compound & space group & case & functional & remark & result & expt. \\
\hline
sulfur & I4/mmm, no. 139 & at 2 GPa & HSE06+D3(BJ) & without LO-TO splitting & highest zone-center phonon 784 cm-1 & S (orthorhombic (rhombic), Fddd) at ambient pressure: highest zone-centre phonon = 473 cm⁻¹ (polycrystal, 300 K, Raman-active Ag internal mode, Raman scattering) \\
Hf4Te3Se5 & Pm & - & DFT (r2SCAN) & - & density 7.391 g/cm³; mean distance to the nearest neighbour 2.691 Å; lattice constant a 6.481 Å; lattice constant b 3.874 Å; lattice constant c 13.36 Å; β of the conventional cell 91.78 ° & - \\
ScAlCl6 & - & sheet & DFT (PBEsol) & - & electron effective mass 1.70 m_e & - \\
SnGeBi4Te8 & Cm & +3% uniaxial strain along [010] & rev-vdW-DF2 & - & volume 33.8 Å³/atom & - \\
MnNi5Zn6 & Immm, no. 71 & - & PBEsol+DMFT & - & largest lasting moment of a d shell in the paramagnet 3.084 μB; largest instantaneous moment of a d shell 3.289 μB & - \\
FeNiAg2 & P4mm, no. 99 & - & PET-OMat-S (machine-learned potential) & - & volume 14.6 Å³/atom & - \\
UNBr & P4/nmm & - & HSE06+D3(BJ) & - & largest spin moment on one atom 1.587 μB & - \\
CuCNS & P6_3mc, no. 186 & - & GW (G0W0 from PBE) & - & calculated band gap 3.18 eV & band gap = 3.6 eV \\
Ir21B6Sn2 & Fm-3m, no. 225 & at 5 GPa & DFT (r2SCAN) & - & volume 12.9 Å³/atom & - \\
Sr2CaO2I2 & C2/m & - & DFT (r2SCAN) & - & elastic Debye temperature 202.0 K & - \\
LiNbS3 & R-3, no. 148 & - & SCAN+rVV10 & - & electron effective mass 1.00 m_e & - \\
C2H6Hg & P2_1/c, no. 14 & at 1.5 GPa & rVV10 & doubtful & hole mass (harmonic mean over directions) 1.665 m_e & - \\